When Sn3O2 (P21) is calculated with r²SCAN+rVV10, the volume is 21.1 Å³ per atom.

When V2OCl4 (P2) is calculated with r²SCAN+U+rVV10, the volume is 20.8 Å³ per atom.

When CuNi2CrO6 (P2_1/m) is calculated with r²SCAN+U, the volume is 10.5 Å³ per atom.

We ran r²SCAN+U+rVV10 on SnVF4 (Pc) and found that its volume is 14.4 Å³ per atom.

When LaYMo2N6 (P4_2/mnm) is calculated with r²SCAN, the volume is 12.2 Å³ per atom.

We ran r²SCAN on Sr5P2O2 (P4/nmm) and found that its volume is 24.8 Å³ per atom.

When CuIrO2 (Pmmm) is calculated with r²SCAN, the volume is 11.5 Å³ per atom.

We ran r²SCAN+rVV10 on SnGe2O5 (P21/c) and found that its volume is 11.8 Å³ per atom.

When ZnAl2B2ON4 (C2/m) is calculated with r²SCAN, the volume is 8.8 Å³ per atom.

We ran GGA-PBEsol on LaCrCoSi2 (P4/nmm) and found that its volume is 16.3 Å³ per atom.

When CmCo2 (I4_1/amd) is calculated with r²SCAN, the volume is 15.8 Å³ per atom.

We ran r²SCAN on YOsAl (Imma) and found that its volume is 18.3 Å³ per atom.

We ran r²SCAN on NbCrCo2 (I4/mmm) and found that its volume is 13.2 Å³ per atom.

When Sc3Se5 (C2/m) is calculated with r²SCAN+rVV10, the volume is 23.8 Å³ per atom.

We ran r²SCAN on CaV4CoInSi (Cmcm) and found that its volume is 16.9 Å³ per atom.

We ran r²SCAN on MnInGaAlO6 (P3m1) and found that its volume is 10.5 Å³ per atom.

We ran r²SCANh on NdSc(BH4)6 (Fm-3) and found that its volume is 10.1 Å³ per atom.

When TiMo3 (Fm-3m) is calculated with r²SCAN, the volume is 15.6 Å³ per atom.

We ran r²SCAN on ZrWN2 (P2_1/m) and found that its volume is 11.0 Å³ per atom.

We ran r²SCAN+rVV10 on GeIrF8 (P2/c) and found that its volume is 11.9 Å³ per atom.

When Ba4Gd3Y5O15 (Pm) is calculated with r²SCAN, the volume is 16.5 Å³ per atom.

We ran r²SCAN+rVV10 on Ir2MoO7 (P2_1/c) and found that its volume is 11.1 Å³ per atom.

When CuPtSe2 (P-3m1) is calculated with r²SCAN+rVV10, the volume is 17.7 Å³ per atom.

When SiB5C (C2/m) is calculated with r²SCAN, the volume is 8.8 Å³ per atom.

When HfP2 (hafnium diphosphide) (P2_1/m) is calculated with r²SCAN+rVV10, the volume is 16.3 Å³ per atom.

We ran r²SCAN on SrNbWTe5 (P2_1/m) and found that its volume is 30.8 Å³ per atom.

When Na6Mn2GaO3F7 (P3m1) is calculated with r²SCAN+U, the volume is 12.5 Å³ per atom.

When Ca4SnO5 (P2/m) is calculated with r²SCAN, the volume is 14.7 Å³ per atom.

We ran r²SCAN+rVV10 on Zn4InP5 (P2_1/m) and found that its volume is 19.7 Å³ per atom.

We ran r²SCAN on Mn2Pt2AlSi (P2_1/m) and found that its volume is 14.8 Å³ per atom.

In the lab, LiV2O4 (Fd-3m) shows a volume of 10.00 Å³/atom (295 K, diffraction). We ran r²SCAN+U on LiV2O4 (Imma) and found that its volume is 10.2 Å³ per atom.

When Na2Ga2Te3 (C2/m) is calculated with r²SCAN, the volume is 30.0 Å³ per atom.